[DFT (PBEsol)] Mn2FeIn3 [P4/mmm]: mean atomic volume = 16.2 A^3/atom
[MS-PBEl] C14 Laves phase Co2Ta, (10-10) biaxial strain, ε = +2.4%: D(E) averaged from about 0.4 eV below to about 0.4 eV above EF = 1.342 states/eV per atom
[DFT-LDA] Mg-Sc-Fe compound MgSc2Fe [P4/mmm, #123], (001) biaxial strain, ε = +2%: D(E) averaged from about 0.2 eV below to about 0.2 eV above EF = 0.504 states/eV per atom, average in-plane normal stress (+ tensile, − compressive) = 2.448 GPa
[rev-vdW-DF2] V2TeSe6 [P-31m]: mean atomic volume = 22.5 A^3/atom
[DFT (PBEsol)] Co-In-Ni compound Co5In2Ni [R3m, #160]: D(E) averaged from about 0.2 eV below to about 0.2 eV above EF = 1.075 states/eV per atom, spin polarization around the Fermi energy = -64.21 %, maximum local spin moment = 1.862 μ_B
[DFT (PBEsol)] AlAsHNa [P6_3mc, #186]: cell parameter a = 3.982 angstrom, c-axis lattice parameter = 10.77 angstrom, mass density = 2.828 g/cc, average nearest-neighbour interatomic distance = 2.059 angstrom
[r2SCAN meta-GGA] zirconium titanium germanide (Zr2Ti3Ge4) [P2_1/c, #14], +2.4% biaxial strain parallel to (001), zero out-of-plane strain: average nearest-neighbour interatomic distance = 2.640 angstrom, smallest first-neighbour distance of germanium = 2.588 angstrom, longest Ge–X distance (X = first-shell neighbor) = 3.035 angstrom
[rev-vdW-DF2] aluminum sulfide (AlS2) [P-1, #2], lattice parameters set to GaS2 values: Voigt–Reuss–Hill shear modulus = 14.97 GPa, E_VRH = 36.89 GPa, Poisson's ratio (Voigt–Reuss–Hill average) = 0.233
[HSE06 hybrid DFT] Ni-Zn compound Ni8Zn [I4/mmm, #139]: magnetic moment per atom = 0.61 μB/atom
[PET-OMat-S (machine-learned potential)] Ag2Se2SnTe2Zn [C2, #5]: mean atomic volume = 30.1 A^3/atom
[r2SCAN meta-GGA] A15 PdV3: mean atomic volume = 13.7 A^3/atom [expt.: volume 14.07 Å³/atom (diffraction)]
[SevenNet-0 (machine-learned potential)] Mn2Co2Ni3 [Cmmm] (remark: not the ground state; without LO-TO splitting): ω_max(Γ) = 325 1/cm
[SOGGA] V4Pd3Pt [Fmm2]: D(E) averaged from about 0.2 eV below to about 0.2 eV above EF = 1.147 states/eV per atom
[r2SCAN meta-GGA] Co5PtAl6 [Cmmm]: D(E) averaged from about 0.4 eV below to about 0.4 eV above EF = 0.378 states/eV per atom, spin polarization around the Fermi energy = 39.03 %, maximum local spin moment = 0.735 μ_B
[HSE12s] NbMo [Pm-3m]: calculated bandgap energy = 0.00 eV
[HSE06 hybrid DFT] Ga3Al3P4N2 [P3m1]: mean atomic volume = 16.9 A^3/atom
[MACE-MPA-0 (machine-learned potential)] AsCs2PSr2 [P4mm, #99]: Voigt–Reuss–Hill shear modulus = 7.67 GPa, E_VRH = 20.06 GPa, C11 = 34.76 GPa, C12 = 5.89 GPa, C13 = 13.36 GPa, C33 = 22.36 GPa
[DFT (PBEsol)] ordered Cd0.6Hg0.4S [Imm2, #44], +1.5% biaxial strain parallel to (001), zero out-of-plane strain (remark: doubtful: the gap is so narrow that the bands may be inverted): direction-averaged hole mass mh (harmonic mean) = 0.112 mₑ
[r2SCAN meta-GGA] Pb6STe5 [C2/m, #12], (010) biaxial strain, ε = +2%: direction-averaged hole mass mh (harmonic mean) = 0.161 mₑ, strain energy = 6.610 meV/atom, average in-plane normal stress (+ tensile, − compressive) = 1.550 GPa
[HSEsol] BSiTi3 [Cmcm, #63], pressurized to 4 GPa: mean atomic volume = 13.4 A^3/atom
[DFT (PBEsol)] N2O6Zn [Pa-3, #205], -2.4% uniaxial strain parallel to [110]: mass density = 3.012 g/cc, average nearest-neighbour interatomic distance = 1.351 angstrom, smallest first-neighbour distance of oxygen = 1.256 angstrom, longest O–X distance (X = first-shell neighbor) = 1.260 angstrom, average lateral strain = 0.824 %
[PET-MAD-S 1.6 (machine-learned potential)] AsCd2Sb3Sn2 [C2, #5]: lowest optical-branch frequency at the BZ center (negative for an imaginary mode) = 40.27 1/cm
[SevenNet-l3i5 (machine-learned potential)] BCo6PbSn [P4_2/mmc, #131]: Voigt–Reuss–Hill shear modulus = 46.40 GPa, E_VRH = 126.8 GPa, maximum zone-centre vibrational frequency of the computational cell = 612.7 1/cm, configurational energy (F-43m ordering taken as zero) = 1.110 meV/atom, Poisson's ratio (Voigt–Reuss–Hill average) = 0.367, polycrystalline P-wave velocity = 4.629 km s⁻¹
[LDA+U] palladium nickel fluoride (PdNiF6) [R-3, #148], parallel spin alignment: magnetic moment per atom = 0.25 μB/atom [expt.: PdNiF6 (LiSbF6 type, R-3): saturation moment per atom 0.177 μB (4.2 K, magnetization vs 1/H)]
[TASK] lead beryllium zinc selenide (PbBeZn2Se4) [P3m1, #156]: electron effective mass m* = 1.25 mₑ
[HSE06 hybrid DFT] Al8AsN2P4Sb [Fmm2, #42], +4.5% uniaxial strain parallel to [001] (remark: doubtful): calculated bandgap energy = 0.27 eV
[OFR2] calcium titanium oxide (Ca3Ti2O7) [I4/mmm, #139]: mean atomic volume = 11.9 A^3/atom
[WC] TiAl3-type Pt3V: magnetic moment per atom = 0.14 μB/atom [expt.: saturation moment per atom 0.025 μB (4.2 K, high-field magnetization to 150 kOe)]
[DFT (PBEsol)] CaO6SeZr [P312, #149], (11-20) biaxial strain, ε = +0.8%: mean atomic volume = 13.0 A^3/atom
[HSE06 hybrid DFT] platinum cadmium silicide (Pt5CdSi) [P4/mmm, #123]: C33 = 287.0 GPa, C44 = 66.71 GPa, Poisson's ratio (Voigt–Reuss–Hill average) = 0.357, polycrystalline P-wave velocity = 4.223 km s⁻¹, shear sound speed (polycrystalline) = 1.990 km s⁻¹, Debye characteristic temperature from elastic data = 265.8 K
[HSE06 hybrid DFT] Al-Ag compound Al5Ag [Pmma, #51] (remark: doubtful: differences from other cells or methods may come from unequal k-meshes, smearings or other settings): D(E) averaged from about 0.4 eV below to about 0.4 eV above EF = 0.321 states/eV per atom
[rVV10] C4H10F4PbS2 [P2_1/c, #14]: mean atomic volume = 10.8 A^3/atom